How well do first-principles methods describe SrZn2(AsO4)2 (P21/c)?

Volume
- experiment: 14.89 Å³/atom (diffraction)
- calculated, DFT-HSE06: 15.18 Å³/atom
- calculated, DFT-r2SCAN: 14.95 Å³/atom